Computed values

Compound & Space group & System & Theory & Néel temperature from energy mapping [K] & measured \\
\hline
CsCoO2 & I-42d & transition: Néel & r2SCAN+U fit to orders, Monte Carlo & 709 & CsCoO2 (Cmce): Néel temperature 423.7 K (by muon-spin relaxation) \\